Calculated properties

Calculations on monoclinic CsKAgSb [P21/m, no. 11] with HSE06 yield a calculated band gap of 1.52 eV.
With HSE06, we obtain for cubic Os2ZrSn [Fm-3m, no. 225] a calculated band gap of 1.11 eV.
Calculations on Na2H2S3O10F2 [P21212] with DD-r2SCANH yield a calculated band gap of 11.28 eV.
With HSE06, we obtain for orthorhombic K2PtAs2 [Cmcm, no. 63] a calculated band gap of 1.57 eV.
With r2SCAN, we obtain for NaTlS2 [Fdd2] a calculated band gap of 1.46 eV.
With HSE06, we obtain for hexagonal AlAsO3 [P6322, no. 182] a calculated band gap of 4.98 eV.
Calculations on Sc2S2ICl [Pmm2] with HSE06 yield a calculated band gap of 2.60 eV.
Calculations on K2NiF4-type Rb2MgF4 [I4/mmm] with an optimally tuned hybrid with spin-orbit coupling yield a calculated band gap of 11.92 eV.
With r2SCAN+rVV10, we obtain for triclinic La6NiI10 [P-1, no. 2] a calculated band gap of 0.12 eV.
With r2SCANh, we obtain for tetragonal LaOCl [P4/nmm, no. 129] a calculated band gap of 5.48 eV.
Calculations on orthorhombic KBF4 with DD-r2SCANH yield a calculated band gap of 15.25 eV.
With HSE06, we obtain for ilmenite-type LiNbO3 [R-3, no. 148] a calculated band gap of 5.48 eV. Measurements on LiNbO3 (R3c) find an optical gap of 3.95 eV (taking the gap as indirect, at an unstated temperature, by optical absorption, on a near-stoichiometric single crystal).